{"compound": "MnP-type FeP", "space_group": "Pnma", "method": "DFT (PBE)", "D_calc [g/cm3]": 6.274, "mean nearest-neighbour (NN) spacing [Å]": 2.235, "unit cell dimension a [Å]": 5.179, "lattice parameter b [Å]": 3.066, "lattice parameter c [Å]": 5.789, "mean distance between the phosphorus site and the 6 closest atoms [Å]": 2.298, "measured": "density 6.07 g/cm³ (MnP type, 298 K), a = 5.197, b = 3.099, c = 5.794 Å (orthorhombic MnP-type, 300 K, Pnma setting, diffraction, on the paper's own axes)"}
{"compound": "InNa7O4", "space_group": "Cmmm", "method": "DFT (PBE)", "D_calc [g/cm3]": 2.627, "mean nearest-neighbour (NN) spacing [Å]": 2.318, "unit cell dimension a [Å]": 6.802, "lattice parameter b [Å]": 9.297, "lattice parameter c [Å]": 6.792, "mean distance between the sodium site and the 2 closest atoms [Å]": 2.390}
{"compound": "Cd3In2O6", "space_group": "R3m", "method": "DFT (PBEsol)", "D_calc [g/cm3]": 6.670, "mean nearest-neighbour (NN) spacing [Å]": 2.165, "unit cell dimension a [Å]": 3.560, "lattice parameter c [Å]": 45.11, "average distance from the In site to the atoms in its nearest-neighbour shell [Å]": 2.191}
{"compound": "L12 LuPt3", "method": "DFT (PBEsol)", "D_calc [g/cm3]": 19.54, "mean nearest-neighbour (NN) spacing [Å]": 2.837, "unit cell dimension a [Å]": 4.012, "mean distance between the lutetium site and the 12 closest atoms [Å]": 2.837, "measured": "a = 4.027 Å (diffraction)"}
{"compound": "Pb3ZrSn2O9", "space_group": "Cmmm", "method": "DFT (r2SCAN)", "D_calc [g/cm3]": 8.720, "mean nearest-neighbour (NN) spacing [Å]": 2.179, "unit cell dimension a [Å]": 5.802, "lattice parameter b [Å]": 17.43, "lattice parameter c [Å]": 4.120, "mean distance between the tin site and the 6 closest atoms [Å]": 2.047}
{"compound": "luzonite-type Ga0.75In0.25P", "space_group": "P-43m", "method": "DFT (PBEsol)", "D_calc [g/cm3]": 4.354, "mean nearest-neighbour (NN) spacing [Å]": 2.388, "unit cell dimension a [Å]": 5.548, "mean distance between the phosphorus site and the 4 closest atoms [Å]": 2.404}
{"compound": "Hf3NbN4", "space_group": "Pm-3m", "method": "DFT (PBE)", "D_calc [g/cm3]": 12.41, "mean nearest-neighbour (NN) spacing [Å]": 2.254, "unit cell dimension a [Å]": 4.507, "mean distance between the niobium site and the 6 closest atoms [Å]": 2.254}
{"compound": "YSc2InN4", "space_group": "Cccm", "method": "DFT (PBEsol)", "D_calc [g/cm3]": 5.888, "mean nearest-neighbour (NN) spacing [Å]": 2.253, "unit cell dimension a [Å]": 6.515, "lattice parameter b [Å]": 9.223, "lattice parameter c [Å]": 6.564}